Calculations on ZnAg [I41/amd] with r²SCAN+SOC yield a volume of 16 Å^3/atom. Measurements on ZnAg (Pm-3m) find a volume of 15.72 Å³/atom (diffraction).
With PET-OMAD-S (machine-learned potential), we obtain for Cd2Zn4S3Se3 [P3m1] (+1% biaxial strain in the (10-10) plane) a lowest zone-center optical phonon frequency (negative if imaginary) of 28.23 cm-1.
Calculations on ordered Mg0.8Zn0.2Se [I-4m2] with DFT-r2SCAN yield a directionally averaged hole effective mass (harmonic mean) of 0.593 m_e.
With DFT-HSE06, we obtain for LuAl [Pm-3m] (-1.6% uniaxial strain along [001]) (remark: without LO-TO splitting) a highest phonon wavenumber at q = 0 (without LO–TO splitting) of 235 cm-1.
Calculations on Cu2CaGeTe4 [I-42m] (-0.8% biaxial strain in the (100) plane) with DFT-HSE06 (remark: without LO-TO splitting) yield a highest phonon wavenumber at q = 0 (without LO–TO splitting) of 238 cm-1.
With DFT-PBEsol, we obtain for VMnGa [I4mm] (on the lattice of VMnAl) a lowest zone-center optical phonon frequency (negative if imaginary) of 182.7 cm-1.
With DFT-PBEsol, we obtain for CdZn2Te3 [Cc] (+0.75% biaxial strain in the (001) plane) a strain energy per atom of 0.960 meV per atom and a mean in-plane normal stress in the tension-positive convention of 0.682 GPa.
With PET-OMat-S+D3(BJ) (machine-learned potential), we obtain for ordered CuScS0.5Te1.5 [C2] an E_form of -0.9 eV per atom.
With GFN1-xTB (tight binding), we obtain for AgBrCl [P21/m] (-1% uniaxial strain along [010]) (remark: doubtful: it relaxed to a cell whose proportions differ from the given one's by over 8%) a density of electronic states g(E) within roughly 0.2 eV on either side of the Fermi level of 0.772 states/eV per atom, a strain energy per atom of 0.290 meV per atom and a tension-positive uniaxial stress of -0.462 GPa.
Calculations on IrO2 (iridium oxide) [P42/mnm] (+1% uniaxial strain along [110]) with SevenNet-0 (machine-learned potential) yield a volume of 11 Å^3/atom. Measurements on unstrained IrO2 (P42/mnm) find a volume of 10.68 Å³/atom (diffraction).
With DFT-r2SCAN, we obtain for LaScIn2O6 [R-3] (on the lattice of LaAlIn2O6) a lowest zone-center optical phonon frequency (negative if imaginary) of 109.7 cm-1, a mean electronic dielectric constant ε_∞ of 3.866, a static refractive index n(0) averaged over directions of 1.966 and a birefringence Δn (n_e − n_o) of -0.046.
Calculations on Hg4Te3Se [Pm] with HSE12s+SOC (remark: doubtful: it includes the strain energy of another functional's geometry) yield an alloy formation enthalpy from the Pnma parent compounds HgSe and HgTe of 7.043 meV per atom.
With DFT-PBEsol, we obtain for Li2YO6I [R-3] (at 8 GPa) a total (electronic + ionic) dielectric constant of 13.
With SevenNet-l3i5 (machine-learned potential), we obtain for MnAl [Pm-3m] (+1% biaxial strain in the (111) plane) a volume of 13 Å^3/atom.
Calculations on ScZnAlO4 [Imma] with BEEF-vdW yield an E_form of -2.8 eV per atom.
With DFT-PBEsol, we obtain for D03 triiron aluminide (+2.4% biaxial strain in the (111) plane) a density of electronic states g(E) within roughly 0.2 eV on either side of the Fermi level of 0.912 states/eV per atom, an average v_F of 2.403 10⁵ m/s, a spin polarisation near the Fermi level of -46.63 %, a maximum atom-resolved spin moment of 2.409 Bohr magnetons, a strain energy per atom of 16.91 meV per atom and a mean in-plane normal stress in the tension-positive convention of 9.761 GPa. In the lab, unstrained Fe3Al (D03, Fm-3m) shows an ordered moment of 1.46 μB (for Fe, Fe1 site).
Calculations on RbTaF6 (rubidium hexafluorotantalate) [Fm-3m] (+1% uniaxial strain along [001]) with SG4 (remark: without LO-TO splitting) yield a highest phonon wavenumber at q = 0 (without LO–TO splitting) of 680 cm-1.
Calculations on MnGa12 [Im-3] with SevenNet-l3i5 (machine-learned potential) yield a lowest zone-center optical phonon frequency (negative if imaginary) of 47.10 cm-1.
Calculations on TaMoPt2 [Cmmm] with optB88-vdW yield a density of electronic states g(E) within roughly 0.2 eV on either side of the Fermi level of 0.722 states/eV per atom and an average v_F of 3.883 10⁵ m/s.
With DFT-PBEsol, we obtain for MgInCu3Ag [R3m] an elastic stiffness c33 of 169.6 GPa, an elastic stiffness c44 of 33.57 GPa, a Poisson's ratio (Voigt–Reuss–Hill average) of 0.343, a polycrystalline longitudinal sound velocity of 4.444 km s⁻¹, a transverse elastic wave velocity in the polycrystal of 2.173 km s⁻¹ and an elastic Debye temperature θ_D of 293.0 K.
Calculations on Ta3ZrW2 [P4/mmm] with r²SCAN-L yield a calculated energy band gap of 0.0 eV.
Calculations on ordered Hf0.25Zr0.75Ta0.5Nb0.5Ge [C2] with DFT-r2SCAN yield a density of electronic states g(E) within roughly 0.4 eV on either side of the Fermi level of 0.475 states/eV per atom, an ω_max(Γ) of the simulation cell of 274.0 cm-1 and an alloy formation enthalpy from the Immm parent compounds Zr2TaNbGe2 and Hf2TaNbGe2 of 0.691 meV per atom.
Calculations on Ga2InN2As [P3m1] with DFT-PBEsol yield a density of electronic states g(E) within roughly 0.2 eV on either side of the Fermi level of 0.119 states/eV per atom, a Hill shear modulus of 45.44 GPa, a modulus of elasticity (Hill average) of 119.7 GPa, an elastic stiffness c11 of 170.4 GPa, an elastic stiffness c12 of 76.81 GPa and an elastic stiffness c13 of 69.30 GPa.
With rev-vdW-DF2, we obtain for CsLiSnBr6 [P312] an ω_max(Γ) of the simulation cell of 291.6 cm-1.